| Compound | Space group | System | observed | Theory | Remark | Calculated E_gap [eV] |
|---|---|---|---|---|---|---|
| In2TeSe | - | 2D slab | - | HSE06@PBE | - | 1.76 |
| ideal β-cristobalite GeO2 | #227 | same cell size and shape as TiO2 | unstrained GeO2 (rutile, P42/mnm): band gap = 4.68 eV | GW (G₀W₀@LDA) | - | 3.43 |
| TlI-type SnS | - | [001] axis strained uniaxially by -0.8% | unstrained SnS (alpha-SnS, orthorhombic Pnma): band gap = 1.05 eV | PBE0@PBE | doubtful | 1.10 |
| Sr2SnTiO6 | #25 | - | - | GGA-PBE | - | 2.23 |
| GeSiCSn | #156 | [0001] axis strained uniaxially by +3.6% | - | DFT-LDA | - | 0.00 |
| SnGe9 | Imm2 | +1.6% uniaxial strain along [001] | Ge0.9Sn0.1 (alloy, Fd-3m): smallest direct gap = 0.53 eV (film, 59 nm, 82 K, photovoltage spectroscopy) | PBE+SOC | - | 0.00 |
| In3Ga2AlP6 | #8 | [100] axis strained uniaxially by +2% | - | PBE0@PBE | - | 2.20 |
| K3NaS2O8 | #164 | under an applied pressure of 7.5 GPa | - | PBE0@PBE | - | 9.19 |
| Hg2NBr | R3m | at 8 GPa | - | HSE06 hybrid DFT | - | 0.00 |
| Sn2PbSi | #115 | same cell size and shape as Sn2GeSi | - | GGA-PBEsol | - | 0.00 |
| AgSb2AlSe5 | #156 | - | - | HSEsol | - | 0.00 |
| SiSn | #216 | +2% axial strain along [111] at fixed cross-section | - | GW (G₀W₀@PBE) | - | 0.66 |
| Ge3Si5 | #156 | - | - | LAK | - | 0.79 |
| Pb3Sn2HgS6 | #99 | under an applied pressure of 0.5 GPa | - | r2SCAN meta-GGA | - | 0.00 |
| InGaAl4N6 | #8 | - | - | HSE06@PBE | - | 3.65 |
| cubic CsGeI3 | Pm-3m | - | CsGeI3 (R3m): band gap = 1.51 eV (20 K, band-edge photoluminescence peak) | GW (G₀W₀@PBE) | - | 0.78 |